DFT results

* tetragonal Cd$_{4}$SnSb (P4/mmm, #123), at the lattice parameters of Mg$_{4}$SnSb: LDA density of states within about 0.2 eV of the Fermi energy 0.362 states/eV per atom
* orthorhombic TiVGe$_{2}$Si$_{2}$ (F222, #22), at the lattice parameters of TiNbGe$_{2}$Si$_{2}$: LDA (VWN) density of states within about 0.2 eV of the Fermi energy 0.423 states/eV per atom
* cubic ZrCu$_{2}$Ga (Fm-3m, #225): SCAN+rVV10 cell volume per atom 14.5 Å³/atom
* triclinic SiGe$_{2}$P$_{3}$ (P-1, #2): HSE06+D3(BJ) computed energy gap 0.17 eV
* AlBN2 (R3m), +2% biaxial strain in the (0001) plane: GGA-PBEsol computed direct gap E$_{g}$,dir 3.866 eV
* monoclinic PbTa$_{2}$O$_{6}$ (C2/m, #12): rVV10 directionally averaged hole effective mass (harmonic mean) 0.726 m_e
* ζ-V$_{4}$C$_{3}$: r2SCAN+rVV10 density of states within about 0.2 eV of the Fermi energy 0.465 states/eV per atom
* tetragonal ZnYSn$_{2}$ (I4/mmm, #139): GGA-PBEsol intrinsic resistivity at 300 K 14.0 μΩ cm
* CoCu2Pd2 (P3m1), at 16 GPa: HISS net spin moment 0.43 μ_B/atom
* tetragonal BaLaNb$_{2}$O$_{6}$ (P4/mmm, #123): MACE-MPA-0 (machine-learned potential) c$_{44}$ 33.89 GPa, Poisson's ratio (Voigt–Reuss–Hill average) 0.358, polycrystalline longitudinal sound velocity 6.240 km/s, transverse wave speed c$_{T}$ in a polycrystalline solid 2.934 km/s, Θ$_{D}$ (elastic) 409.1 K
* HfMo4Se9Te (P3m1): HSE computed energy gap 0.00 eV
* Pb2Ge3 (R-3m), on the lattice of Sn2Ge3: r²SCAN average nearest-neighbor distance 2.546 angstrom, mean bond length between the Pb site and its 4 nearest neighbours 2.778 angstrom
* C54 TiGe$_{2}$ (Fddd, #70), biaxially strained by +1% in the (001) plane, cell otherwise fixed: HSE (remark: without LO-TO splitting) highest optical phonon frequency at Γ 313 cm-1
* tetragonal Fr$_{2}$CdH$_{4}$ (I4/mmm, #139), at the lattice parameters of Fr$_{2}$MgH$_{4}$: SOGGA static dielectric constant κ 20.5
* trigonal SnCSi (P3m1, #156): GGA-PBEsol (remark: without LO-TO splitting) highest optical phonon frequency at Γ 666 cm-1
* monoclinic Rh$_{3}$PtGa$_{2}$ (P2/m, #10): optPBE-vdW density of states within about 0.2 eV of the Fermi energy 0.752 states/eV per atom
* Cs₂KAlCl₆ (Fm-3m, no. 225): r²SCAN cell volume per atom 30.1 Å³/atom
* tetragonal ordered Sc$_{0.5}$Al$_{0.5}$N (P4/mmm, #123), biaxial ε$_{∥}$ = -0.8%, (001) plane: N12 lowest zone-center optical phonon frequency (negative if imaginary) 154.8 cm-1
* tetragonal Na$_{2}$AgNbO$_{4}$ (I-42m, #121): r2SCAN+D3(BJ) static dielectric constant κ 5.9
* rhombohedral CaTiSb$_{2}$ (R3m, #160): r²SCAN (remark: without LO-TO splitting) highest optical phonon frequency at Γ 230 cm-1
* tetragonal ordered In$_{0.8}$Ga$_{0.2}$P$_{0.8}$As$_{0.2}$ (I-4m2, #119), under an applied pressure of 0.5 GPa: GGA-PBEsol (remark: without LO-TO splitting) highest optical phonon frequency at Γ 337 cm-1
* wurtzite GaN (P63mc), -1.2% uniaxial strain along [1-100]: SOGGA11 cell volume per atom 11.3 Å³/atom; vs experiment: unstrained GaN (P63mc): volume = 11.52 Å³/atom (diffraction)
* ferruccite (NaBF4) (Cmcm): HSE computed direct gap E$_{g}$,dir 10.48 eV
* SrGa2Bi (P4/mmm): GGA-PBEsol density of states within about 0.2 eV of the Fermi energy 0.501 states/eV per atom, arithmetic mean of the Voigt and Reuss shear moduli 22.41 GPa, Young's modulus (Voigt–Reuss–Hill average) 57.02 GPa, c$_{11}$ 69.19 GPa, c$_{12}$ 37.49 GPa, c$_{13}$ 25.75 GPa